First-principles data

At the r2SCAN level, vanadium at the Ag position in β-silver aluminate (sublattice concentration 1/8) shows a unit-cell parameter a of 5.361 Å, a unit-cell parameter b of 7.013 Å, a c-axis length of 5.377 Å, an average distance from the dopant site to its 4 nearest neighbors of 2.200 Å and a relative variation of the volume per atom of -0.762 %.
At the HSE06 level, P at the N position (site 5 of 8) in Al₄Sc₃YN₈ [Cm] (x_P = 3.12%) shows a unit-cell parameter a of 9.728 Å, a c-axis length of 8.506 Å and an average distance from the dopant site to its 6 nearest neighbors of 2.433 Å.
At the PBEsol level, Lu substituting for La in MgLa2TiO6 [P21/c] (1 in 8) shows a unit-cell parameter a of 5.488 Å, a unit-cell parameter b of 5.583 Å, a c-axis length of 9.526 Å, an average distance from the dopant site to its 8 nearest neighbors of 2.448 Å and a relative variation of the volume per atom of -0.865 %.
According to r2SCAN, In substituting for Sn in Ca2SnO4 [Imma] (1 in 4) has a unit-cell parameter a of 6.509 Å, a unit-cell parameter b of 6.637 Å, a c-axis length of 9.552 Å, an average distance from the dopant site to its 6 nearest neighbors of 2.202 Å and a relative variation of the volume per atom of 0.730 %.
At the r2SCAN level, Pt at the Au position (site 3 of 4) in Au₇Pd₃ [C2/m] (x_Pt = 14.3%) shows a unit-cell parameter a of 14.50 Å, a unit-cell parameter b of 4.024 Å, a c-axis length of 5.748 Å, an average distance from the dopant site to its 12 nearest neighbors of 2.841 Å and a relative variation of the volume per atom of -1.363 %.
According to r2SCAN, platinum [Fm3̄m] has a unit-cell parameter a of 3.944 Å, a crystal density of 21.13 g/cm³, an average nearest-neighbor distance ⟨dNN⟩ of 2.788 Å and a mean bond length at the Pt site for 12-fold coordination of 2.788 Å. Experimentally, it has a = 3.91 Å (fcc, X-ray diffraction) and a density of 21.45 g/cm³ (native platinum).
According to r2SCAN, α-manganese(II) sulfate has a unit-cell parameter a of 5.280 Å, a unit-cell parameter b of 8.050 Å, a c-axis length of 6.781 Å, a crystal density of 3.480 g/cm³, an average nearest-neighbor distance ⟨dNN⟩ of 1.577 Å and a mean bond length at the S site for 4-fold coordination of 1.477 Å. Experiment gives it a = 5.267, b = 8.046, c = 6.848 Å (diffraction, on the paper's own axes) and a density of 3.47 g/cm³ (α, X-ray density, from lattice constants).
According to r2SCAN, Ni₄PtCo₄ [I4/mmm] has a unit-cell parameter a of 7.520 Å, a c-axis length of 3.567 Å, a crystal density of 10.96 g/cm³, an average nearest-neighbor distance ⟨dNN⟩ of 2.423 Å and a smallest interatomic separation of 2.379 Å.
According to r2SCAN, La substituting for Ti in ilmenite NiTiO3 [R-3] (1 in 8) (remark: not the ground state) has a unit-cell parameter a of 5.112 Å, a c-axis length of 13.63 Å, an average distance from the dopant site to its 6 nearest neighbors of 2.431 Å and a relative variation of the volume per atom of 2.800 %.
At the r2SCAN level, Mn₃Ta₂Ge [R3̄m] shows a unit-cell parameter a of 4.908 Å and a c-axis length of 11.99 Å.
According to r2SCAN+D3(BJ), P at the S position (next to 3 Hf) in Sn₂HfS₂Se₄ [P3m1] (sublattice concentration 1/8) has a unit-cell parameter a of 3.754 Å, a c-axis length of 18.27 Å, an average distance from the dopant site to its 3 nearest neighbors of 2.555 Å and a relative variation of the volume per atom of -0.809 %.
At the r2SCAN level, Cu₃Co₂Hf₃ [P31m] shows a unit-cell parameter a of 6.637 Å and a c-axis length of 3.188 Å.
At the r2SCAN level, Au at the Zn position in Al₃ZnSc₃Si₂ [P6̄2m] (x_Au = 25%) shows a unit-cell parameter a of 6.714 Å, a c-axis length of 3.970 Å, an average distance from the dopant site to its 9 nearest neighbors of 2.671 Å and a relative variation of the volume per atom of 0.592 %.
At the r2SCAN level, Y at the La position in Co₂LaBP [I4mm] (sublattice concentration 1/5) shows a unit-cell parameter a of 3.641 Å, a c-axis length of 10.72 Å, an average distance from the dopant site to its 22 nearest neighbors of 3.280 Å and a relative variation of the volume per atom of -1.879 %.
According to r2SCAN, Pd₃Pt₅ [R3̄m] has a unit-cell parameter a of 5.539 Å and a c-axis length of 13.64 Å.
According to r2SCAN, Cu at the Ga position in GaLaGe [P3m1] (sublattice concentration 1/8) has a unit-cell parameter a of 4.229 Å, a c-axis length of 4.534 Å, an average distance from the dopant site to its 3 nearest neighbors of 2.381 Å and a relative variation of the volume per atom of -1.343 %.
At the r2SCAN level, Si substituting for In in MgLaZnIn2 [I-4m2] (1 in 10) shows a unit-cell parameter a of 4.508 Å, a c-axis length of 11.93 Å, an average distance from the dopant site to its 5 nearest neighbors of 2.646 Å and a relative variation of the volume per atom of -2.050 %.
According to PBEsol, Hf at the U position in WUB₄ [Cmmm] (sublattice concentration 1/4) has a unit-cell parameter a of 7.297 Å, a unit-cell parameter b of 9.303 Å, a c-axis length of 3.570 Å, an average distance from the dopant site to its 18 nearest neighbors of 2.776 Å and a relative variation of the volume per atom of -1.381 %.
According to r2SCAN, NbTaV₂O₈ [Immm] has a unit-cell parameter a of 6.042 Å, a unit-cell parameter b of 6.563 Å and a c-axis length of 6.683 Å.
According to r2SCAN, Ga₁₀PdSr₂ [I4/mmm] has a unit-cell parameter a of 4.393 Å, a c-axis length of 26.91 Å, a crystal density of 6.262 g/cm³, an average nearest-neighbor distance ⟨dNN⟩ of 2.678 Å and a smallest interatomic separation of 2.501 Å.
According to r2SCAN, Ta at the Sc position in GaNiPdSc [F4̄3m] (sublattice concentration 1/8) has a unit-cell parameter a of 6.176 Å, an average distance from the dopant site to its 8 nearest neighbors of 2.596 Å and a relative variation of the volume per atom of -0.168 %.
At the PBEsol level, Ag at the Bi position in USbBi [P4/nmm] (sublattice concentration 1/8) shows a unit-cell parameter a of 4.325 Å, a c-axis length of 8.593 Å, an average distance from the dopant site to its 12 nearest neighbors of 3.345 Å and a relative variation of the volume per atom of -1.764 %.
According to r2SCAN, trititanium aluminide [Pm3̄n] has a unit-cell parameter a of 5.110 Å.
At the r2SCAN level, Li at the Cu position (site 1 of 2) in GaInCu₆ [P6̄m2] (sublattice concentration 1/36) shows a unit-cell parameter a of 5.311 Å, a c-axis length of 4.265 Å, an average distance from the dopant site to its 12 nearest neighbors of 2.652 Å and a relative variation of the volume per atom of 0.192 %.
At the PBEsol level, InCr₂Te₄ [I4₁/amd] shows a unit-cell parameter a of 8.225 Å and a c-axis length of 11.62 Å.
According to r2SCAN+D3(BJ), Pb substituting for Ga (site 2 of 4) in delta-GaSe [P63mc] (1 in 24) has a unit-cell parameter a of 3.782 Å, a c-axis length of 32.22 Å, an average distance from the dopant site to its 4 nearest neighbors of 2.777 Å and a relative variation of the volume per atom of 1.563 %.
According to r2SCAN, InAuPdLa [R3m] has a unit-cell parameter a of 4.749 Å, a c-axis length of 14.25 Å, a crystal density of 9.970 g/cm³, an average nearest-neighbor distance ⟨dNN⟩ of 2.848 Å and a smallest interatomic separation of 2.758 Å.
At the r2SCAN level, Zn at the Al position in Al₂PdFe [P4/mmm] (sublattice concentration 1/16) shows a unit-cell parameter a of 2.936 Å, a c-axis length of 5.897 Å, an average distance from the dopant site to its 9 nearest neighbors of 2.572 Å and a relative variation of the volume per atom of 0.049 %.
According to PBEsol, La3Pt2CuIn3 [P31m] has a unit-cell parameter a of 7.681 Å and a c-axis length of 4.046 Å.
At the r2SCAN+D3(BJ) level, Mg substituting for Ta (site 1 of 2) in 4Hb-TaS2 [P63/mmc] (1 in 12) shows a unit-cell parameter a of 3.369 Å, a c-axis length of 23.69 Å, an average distance from the dopant site to its 6 nearest neighbors of 2.498 Å and a relative variation of the volume per atom of 1.363 %.
According to r2SCAN, Ni₄PtLa₂Sb₃ [C222] has a unit-cell parameter a of 6.188 Å, a unit-cell parameter b of 6.191 Å and a c-axis length of 10.15 Å.
According to r2SCAN, Ni₃Mn [P6₃/mmc] has a unit-cell parameter a of 5.046 Å, a c-axis length of 4.088 Å, a crystal density of 8.511 g/cm³, an average nearest-neighbor distance ⟨dNN⟩ of 2.481 Å and a smallest interatomic separation of 2.468 Å.